First-principles data

| formula | symmetry | case | method | remark | result | measured |
|---|---|---|---|---|---|---|
| YNbO4 (yttrium niobate) | No. 119 | at 8 GPa | DFT (PBEsol) | - | a-axis length 3.953 Å; unit-cell edge length c 10.66 Å; density 4.900 g/cm³; mean nearest-neighbor separation 1.984 Å; minimum distance from Y to its nearest neighbors 2.106 Å; largest Y–ligand distance in the first coordination shell 2.106 Å | YNbO4 (C2/c) at ambient pressure: density = 5.52 g/cm³ |
| Ga4NiEr | No. 63 | - | DFT (PBE) | - | a-axis length 4.092 Å; unit-cell edge length b 15.20 Å; unit-cell edge length c 6.585 Å | - |
| Al2TaNbN4O2 | P1 | -1% biaxial strain in the (001) plane | DFT (PBE) | - | electron band mass 3.24 m₀ | - |
| β-Si3N4 | P63/m | - | RPBE+D3 | - | calculated minimum vertical band gap 4.600 eV | Si3N4 (γ, spinel, Fd-3m): band gap = 5.05 eV |
| YScN2 | No. 156 | - | revPBE | - | volume per atom 16 Å3/atom | - |
| Cd3ZnSe4 | Pm | +0.8% uniaxial strain along [100] | DFT (LDA) | - | electron band mass 0.05 m₀ | - |
| Zn2MgO3 | No. 119 | - | GW (G0W0@PBE) | - | calculated band gap 3.0 eV | Zn2MgO3 (alloy, P63mc): band gap = 3.99 eV (film, optical transmission) |
| SnBa2GeF8 | No. 99 | - | DFT (LDA) | doubtful: it includes the strain energy of another functional's geometry | E_f -3.3 eV per atom | - |
| ZrHfSe2Te2 | No. 10 | +1.2% uniaxial strain along [001] | r2SCAN+D3(BJ) | - | volume per atom 29 Å3/atom | - |
| BiCuCs2Cl6 | No. 225 | on the lattice of Cs2CuInCl6 | DFT (PBEsol) | - | calculated band gap 0.8 eV | - |
| Al2PAs | R3m | - | GFN1-xTB (tight binding) | without LO-TO splitting | highest phonon wavenumber at q = 0 (without LO–TO splitting) 419 1/cm | - |
| sulvanite-type copper tantalum selenide | - | +1.6% uniaxial strain along [111] | DFT (r2SCAN) | - | reciprocal of the direction-averaged inverse hole effective mass 0.656 m₀; strain energy Es 0.929 meV per atom; uniaxial stress (tension positive) 0.818 GPa | - |
| Ir3CoHf4Sb4 | No. 215 | - | DFT (PBEsol) | doubtful | average high-frequency dielectric constant 16.05; static refractive index n(0) averaged over directions 4.007 | - |
| GeIn2S2Te2 | Imm2 | - | DFT (r2SCAN) | - | density of states within about 0.2 eV of the Fermi energy 0.242 states/eV per atom | - |
| L21 SnCo2V | - | - | DFT (PBE) | - | density 8.762 g/cm³; mean nearest-neighbor separation 2.606 Å; a-axis length 6.018 Å; ⟨dNN⟩ (Sn site, 8-fold coordination) 2.606 Å | a = 5.96 Å (L2_1 Heusler) |
| Ge2SbScTe5 | No. 156 | +2% uniaxial strain along [1-100], other dimensions held | hybrid DFT (HSE06) | - | calculated band gap 0.7 eV | - |
| rhombohedral bismuth | - | -0.5% biaxial strain in the (0001) plane | rSCAN | - | volume per atom 37 Å3/atom | unstrained Bi (R-3m): volume = 35.07 Å³/atom (78 K, diffraction) |
| NbSe2 (niobium diselenide) | - | free-standing 2D crystal, +1.2% biaxial strain in its plane | DFT (r2SCAN) | - | vacuum work function 5.8 eV | - |
| ZrN (zirconium nitride) | No. 194 | - | PW91 | - | volume per atom 12 Å3/atom | ZrN (Fm-3m): volume = 11.99 Å³/atom (diffraction) |
| PtCoFe2 | No. 47 | - | EAM (force field) | - | volume per atom 12 Å3/atom | - |
| MoS2 (molybdenum disulphide) | - | free-standing 2D crystal | hybrid DFT (HSE06) | - | calculated minimum vertical band gap 2.224 eV | - |
| GeSi3 | No. 25 | at 4 GPa | DFT (PBEsol) | - | largest Si–ligand distance in the first coordination shell 2.366 Å; volumetric strain -4.071 % | - |
| ReMo3S5Se3 | No. 156 | - | DFT (PBE) | - | magnetic moment per atom 0.0 μB per atom | - |
| GeSi4C4Sn | No. 156 | +0.75% biaxial strain in the (0001) plane | GFN1-xTB (tight binding) | - | volume per atom 14 Å3/atom | - |
| AlInSb2 | No. 160 | on the lattice of InGaSb2 | DFT (LDA) | doubtful | calculated band gap 0.5 eV | - |
| Cd6S3SeTe2 | P3m1 | - | PET-OMAD-S (machine-learned potential) | - | volume per atom 28 Å3/atom | - |
| Heusler MnNi2Sn | Fm-3m | -2% uniaxial strain along [110] | DFT (PBEsol) | - | magnetic moment per atom 1.0 μB per atom | unstrained MnNi2Sn (L21, Fm-3m): saturation moment per atom = 1.05 μB (spontaneous magnetisation at 4.2 or 5 K) |
| WAu2S4 | No. 111 | +3% uniaxial strain along [110] | DFT (r2SCAN) | - | calculated band gap 0.8 eV | - |
| Sn3Mg5Na2 | No. 139 | +2.25% biaxial strain in the (001) plane | DFT (PBEsol) | - | volume per atom 26 Å3/atom | - |
| MgTiO3 (magnesium titanate) | No. 99 | - | r2SCAN+D3(BJ)-ATM | - | frequency of the lowest Γ-point optical mode (negative values denote imaginary frequencies) 104.0 1/cm; average high-frequency dielectric constant 3.849; static refractive index n(0) averaged over directions 1.962; extraordinary minus ordinary refractive index -0.051 | MgTiO3 (geikielite (hexagonal), R-3): refractive index = 2.19 (mean index) |
| cubic germanium telluride | - | - | PBE+SOC | - | volume per atom 27 Å3/atom | volume = 27.16 Å³/atom (diffraction) |
| ZnMg5O6 | No. 157 | +0.75% shear strain between [11-20] and [0001] | DFT (PBEsol) | - | electron band mass 0.31 m₀ | - |